Calculated properties

GGA-PBE predicts that C$_{3}$Ge$_{3}$Si$_{4}$ [Imm2] has a theoretical density of 3.967 g/cm^3, a ⟨d$_{NN}$⟩ of 2.079 Å, a unit cell dimension a of 3.416 Å, a b of 3.500 Å, a cell length c of 25.65 Å and an average of the 4 shortest interatomic distances from the C site of 1.993 Å.
GGA-PBEsol predicts that NiHgF3 [Pm-3m] (spins alternating (111) planes) has a theoretical density of 8.320 g/cm^3 and a ⟨d$_{NN}$⟩ of 2.156 Å.
GGA-PBE gives Ni$_{5}$MnFe$_{2}$ [Pmmm] a theoretical density of 8.335 g/cm^3, a ⟨d$_{NN}$⟩ of 2.497 Å, a unit cell dimension a of 3.523 Å, a b of 3.585 Å, a cell length c of 7.257 Å and an average of the 12 shortest interatomic distances from the Mn site of 2.555 Å.
GGA-PBEsol predicts that TaNb$_{2}$CN$_{2}$ [P3m1] has a theoretical density of 10.39 g/cm^3, a ⟨d$_{NN}$⟩ of 2.213 Å, a unit cell dimension a of 2.963 Å, a cell length c of 8.552 Å and an average of the 6 shortest interatomic distances from the Ta site of 2.234 Å.
PBE+D3(BJ) predicts that GaSb$_{3}$Se$_{3}$Te$_{3}$ [Cm] has a theoretical density of 6.381 g/cm^3, a ⟨d$_{NN}$⟩ of 2.863 Å, a unit cell dimension a of 7.088 Å, a b of 4.095 Å, a cell length c of 19.05 Å and an angle β between the conventional lattice vectors a and c of 96.98 deg.
GGA-PBEsol gives Sn$_{2}$Au$_{3}$Ni$_{3}$ [Pm] a theoretical density of 13.31 g/cm^3, a ⟨d$_{NN}$⟩ of 2.588 Å, a unit cell dimension a of 5.436 Å, a b of 4.232 Å, a cell length c of 5.450 Å and an angle β between the conventional lattice vectors a and c of 92.15 deg.
DFT-LDA predicts that Al$_{2}$InN$_{3}$ [P3m1] has a theoretical density of 4.978 g/cm^3, a ⟨d$_{NN}$⟩ of 1.904 Å, a unit cell dimension a of 3.197 Å, a cell length c of 7.944 Å and an average of the 4 shortest interatomic distances from the Al site of 1.916 Å.
rev-vdW-DF2 predicts that TiW$_{3}$Se$_{5}$Te$_{3}$ [P3m1] has a theoretical density of 8.416 g/cm^3, a ⟨d$_{NN}$⟩ of 2.615 Å, a unit cell dimension a of 3.413 Å, a cell length c of 26.94 Å and an average of the 6 shortest interatomic distances from the Ti site of 2.652 Å.
GGA-PBE gives PtCo$_{2}$Mn [Pmm2] a theoretical density of 11.96 g/cm^3, a ⟨d$_{NN}$⟩ of 2.505 Å, a unit cell dimension a of 2.700 Å, a b of 3.534 Å, a cell length c of 5.353 Å and an average of the 12 shortest interatomic distances from the Pt site of 2.664 Å.
GGA-PBE predicts that InBNP [P3m1] has a theoretical density of 5.016 g/cm^3, a ⟨d$_{NN}$⟩ of 1.828 Å, a unit cell dimension a of 3.375 Å, a cell length c of 5.726 Å and an average of the 3 shortest interatomic distances from the In site of 2.159 Å.
GGA-PBEsol predicts that Ga$_{4}$CdZnO$_{8}$ [F$\bar{4}$3m] (-4.5% equibiaxial strain in (001)) has a theoretical density of 6.532 g/cm^3, a ⟨d$_{NN}$⟩ of 1.968 Å, a minimum distance from Zn to its nearest neighbors of 1.995 Å, a longest Zn–neighbour distance in the first coordination sphere of 1.995 Å and a perpendicular strain ε$_{⊥}$ along the (001) normal of 6.035 %.
GGA-PBEsol gives Sr2PbTiO6 [P4mm] a theoretical density of 6.204 g/cm^3, a ⟨d$_{NN}$⟩ of 2.089 Å, a unit cell dimension a of 3.913 Å, a cell length c of 9.201 Å and a minimum Pb–neighbor distance d$_{min}$ of 2.100 Å.
GGA-PBEsol predicts that hexagonal GeO$_{2}$ has a theoretical density of 4.256 g/cm^3, a unit cell dimension a of 4.986 Å and a cell length c of 5.688 Å. Measurements on it find a density of 4.228 g/cm³ (α-quartz type, 298 K) and a = 4.987, c = 5.652 Å (alpha-quartz type, 300 K, diffraction).
GGA-PBEsol predicts that zinc-blende Si$_{0.5}$Ge$_{0.5}$ [F$\bar{4}$3m] has a theoretical density of 3.934 g/cm^3, a ⟨d$_{NN}$⟩ of 2.399 Å, a unit cell dimension a of 5.540 Å and a minimum Si–neighbor distance d$_{min}$ of 2.399 Å.
GGA-PBEsol predicts that In$_{4}$CdMgO$_{8}$ [F$\bar{4}$3m] (uniaxially strained by -2% along [110]) has a theoretical density of 6.450 g/cm^3, a ⟨d$_{NN}$⟩ of 2.126 Å, a minimum distance from O to its nearest neighbors of 2.055 Å, a longest O–neighbour distance in the first coordination sphere of 2.217 Å and a mean ε$_{trans}$ of 0.661 %.
GGA-PBE predicts that Sr2NbAuO6 [Fm-3m] has a theoretical density of 6.625 g/cm^3, a ⟨d$_{NN}$⟩ of 2.180 Å, a unit cell dimension a of 8.255 Å and an average of the 6 shortest interatomic distances from the Au site of 2.155 Å.
GGA-PBE predicts that SnTi$_{3}$ [Pm$\bar{3}$m] (uniaxially strained by -1.5% along [001]) has a theoretical density of 6.042 g/cm^3, a ⟨d$_{NN}$⟩ of 2.933 Å, a minimum distance from Ti to its nearest neighbors of 2.933 Å, a longest Ti–neighbour distance in the first coordination sphere of 2.965 Å and a mean ε$_{trans}$ of 0.693 %. In the lab, unstrained SnTi3 (P63/mmc) shows a density of 6 g/cm³.
GGA-PBEsol gives AlGaInP$_{3}$ [P3m1] a theoretical density of 3.843 g/cm^3, a ⟨d$_{NN}$⟩ of 2.400 Å, a unit cell dimension a of 3.943 Å, a cell length c of 19.54 Å and an average of the 4 shortest interatomic distances from the P site of 2.426 Å.
rev-vdW-DF2 predicts that CdSiSe2 [P-6m2] has a theoretical density of 4.709 g/cm^3, a ⟨d$_{NN}$⟩ of 2.531 Å, a unit cell dimension a of 4.397 Å, a cell length c of 12.57 Å and an average distance from the Se site to its first coordination shell of 2.515 Å.
GGA-PBE predicts that Ni3Cu3Al2 [R-3m] has a theoretical density of 7.295 g/cm^3, a ⟨d$_{NN}$⟩ of 2.483 Å, a unit cell dimension a of 4.061 Å, a cell length c of 20.11 Å and an average of the 14 shortest interatomic distances from the Al site of 2.662 Å.
r2SCAN+rVV10 gives AuO2 [R-3m] a theoretical density of 10.27 g/cm^3, a ⟨d$_{NN}$⟩ of 2.099 Å, a unit cell dimension a of 3.330 Å, a cell length c of 11.56 Å and a minimum Au–neighbor distance d$_{min}$ of 2.099 Å.
GGA-PBE predicts that Ga2AlBAs4 [Pm] has a theoretical density of 4.709 g/cm^3, a ⟨d$_{NN}$⟩ of 2.294 Å, a unit cell dimension a of 6.427 Å, a b of 3.872 Å, a cell length c of 6.759 Å and an angle β between the conventional lattice vectors a and c of 90.15 deg.
r2SCAN meta-GGA predicts that SnHf$_{3}$O$_{8}$ [Immm] has a theoretical density of 8.681 g/cm^3, a ⟨d$_{NN}$⟩ of 2.075 Å, a unit cell dimension a of 6.434 Å, a b of 6.803 Å, a cell length c of 6.837 Å and an average of the 6 shortest interatomic distances from the Hf site of 2.088 Å.
GGA-PBEsol predicts that InNa [Pmmn] has a theoretical density of 4.354 g/cm^3, a ⟨d$_{NN}$⟩ of 3.200 Å, a unit cell dimension a of 3.360 Å, a b of 5.264 Å, a cell length c of 5.944 Å and an average of the 12 shortest interatomic distances from the In site of 3.338 Å. In experiments on InNa (B32, Fd-3m), the density is 4.7 g/cm³.